First-principles data

Crystal; Symmetry; Case; Theory; Remark; Result; expt.
Li₃Sc₄Po₈; P-3m1; -; r²SCAN+rVV10; -; magnetic moment 0.0 μB/atom; -
Cu3CdZnIn; R3m; (10-11) surface; RPBE; -; "adsorption energy of H by RPBE -0.18 eV; adsorption energy of CH3 by RPBE 1.07 eV; adsorption energy of H less that of CH3 by RPBE -1.25 eV"; -
BaRe2Si2; I4/mmm; -; DFT-r2SCAN; -; "density 9.10 g/cm³; cohesive energy 5.46 eV/atom; states at Fermi level 0.58 per eV per atom"; -
V₂Mo₂O₁₁; P-1; -; G0W0@r²SCAN; -; calculated band gap by G0W0 2.73 eV; -
ZnSc₂Al₂O₇; Pm; -; DFT-r2SCAN; -; magnetic moment 0.0 μB/atom; -
KScCl₂F₂; P4/mmm; -; DFT-r2SCAN; -; formation energy -3.2 eV/atom; -
ZrPtAu; Cmcm; -; DFT-r2SCAN; -; magnetic moment 0.0 μB/atom; -
IrGa3; Cmcm; -; DFT-r2SCAN; -; formation energy -0.4 eV/atom; IrGa3 (P42/mnm): formation enthalpy -165 kJ/mol (298 K, direct synthesis calorimetry)
TiN: the TiN(001) surface with 1 N, 1 Si and 1 Ti added, structure 6b4c2a; -; -; our DFT code (PBEsol); -; energy from the start 0.26 eV; -
Ce₃Ni₄Si₄; Immm; -; DFT-r2SCAN; the magnetic order is undecided; magnetic moment 0.0 μB/atom; -
BaCuP; P6₃/mmc; -; DFT-r2SCAN; -; "density 5.50 g/cm³; energy above competing phases -59 meV/atom; cohesive energy 3.99 eV/atom; states at Fermi level 0.11 per eV per atom"; -
phosphorus-doped ZnTe (10^17.5 cm⁻³) codoped with chlorine (10^17 cm⁻³) and grown at T = 450 °C with anion share 0.3; -; -; VASP (PBEsol with hybrid band edges); -; "log10 of the holes per cm³ 17.25; log10 of the compensating charge per cm³ 16.99; supersaturation -0.0147 eV"; -
LaGeBr; R-3m; -; r²SCAN+rVV10; -; "density 5.52 g/cm³; energy above competing phases 58 meV/atom; cohesive energy 4.74 eV/atom; states at Fermi level 0.36 per eV per atom"; -
Sr2AlH4I3; P21; -; DFT-r2SCAN; -; magnetic moment 0.0 μB/atom; -
LaIrGa2Si; I4mm; (112) surface; RPBE; -; energy of CH4's fragments side by side in RPBE 0.20 eV; -
ordered W₀.₅Mo₀.₅O₃; P-1; -; DFT-HSE06; -; calculated band gap 3.1 eV; -